Cs6Tl2Pb7 (P1)
functional: HSE06
calculated smallest direct band-gap energy Eg,dir: 0.81 eV

Rb₃Fe₂Br₂Cl₇ (Cm)
functional: r2SCAN+U+rVV10
calculated smallest direct band-gap energy Eg,dir: 2.12 eV

BaFe4O7 (P312)
functional: r2SCAN+U
calculated smallest direct band-gap energy Eg,dir: 2.35 eV

Cs₂TiO₃ (Cmcm)
functional: r²SCAN
calculated smallest direct band-gap energy Eg,dir: 3.99 eV

K₂CoGeO₄ (I4̄)
functional: r2SCAN+U
calculated smallest direct band-gap energy Eg,dir: 3.13 eV

CsLiMgI4 (I222)
functional: HSE06
calculated smallest direct band-gap energy Eg,dir: 5.03 eV

KCN (Pmmn)
functional: HSE06
calculated smallest direct band-gap energy Eg,dir: 7.14 eV

MgAlSiN₃ (P2₁)
functional: HSE06
calculated smallest direct band-gap energy Eg,dir: 5.82 eV
density ρ: 3.20 g/cm³
energy above the convex hull of competing phases: 1 meV atom⁻¹

Cu₃VO₄ (C2/c)
functional: HSE06
calculated smallest direct band-gap energy Eg,dir: 1.58 eV
experimental value: Cu3VO4 (I-42m): optical gap = 1.17 eV (roughly, at an unstated temperature, by diffuse reflectance, on a powder)

Cr2O3Cl3 (Cc)
functional: r2SCAN+rVV10
calculated smallest direct band-gap energy Eg,dir: 1.75 eV

IrSbP (P2₁/c)
functional: HSE06
calculated smallest direct band-gap energy Eg,dir: 1.48 eV

LiFe₄RuO₈ (C2/m)
functional: r2SCAN+U
calculated smallest direct band-gap energy Eg,dir: 0.60 eV

Cs₂OsO₄F₂ (Imm2)
functional: HSE06
calculated smallest direct band-gap energy Eg,dir: 3.77 eV

Cd₄Br₃Cl₅ (P3̄m1)
functional: HSEsol
calculated smallest direct band-gap energy Eg,dir: 4.40 eV
density ρ: 4.23 g/cm³
energy above the convex hull of competing phases: 2 meV atom⁻¹

RbOsO₃F₃ (R3)
functional: HSE06
calculated smallest direct band-gap energy Eg,dir: 4.29 eV

MgS (Cmcm)
functional: r²SCAN
calculated smallest direct band-gap energy Eg,dir: 3.24 eV

Ba₃Si₄B₄O₁₇ (P1)
functional: r²SCAN
calculated smallest direct band-gap energy Eg,dir: 6.15 eV

Ca₂LuNbO₆ (R3)
functional: r2SCANh
calculated smallest direct band-gap energy Eg,dir: 5.22 eV
density ρ: 5.63 g/cm³
energy above the convex hull of competing phases: 15 meV atom⁻¹

LiCdP (P63mc)
functional: HSE06
calculated smallest direct band-gap energy Eg,dir: 1.15 eV
experimental value: LiCdP (half-Heusler, F-43m): band gap = 1.3 eV

Cs₃Rb₃Se₂S₄ (P6̄2m)
functional: HSE06
calculated smallest direct band-gap energy Eg,dir: 2.42 eV

MgBe₂As₂ (P3̄m1)
functional: HSE06
calculated smallest direct band-gap energy Eg,dir: 3.16 eV

KLuPtHfO₆ (R3)
functional: HSE06
calculated smallest direct band-gap energy Eg,dir: 3.62 eV

Ca₃Mg₃Sb₄ (P6₃mc)
functional: HSE06
calculated smallest direct band-gap energy Eg,dir: 1.59 eV

Rb₂LiScF₆ (P6₃mc)
functional: HSE06
calculated smallest direct band-gap energy Eg,dir: 9.40 eV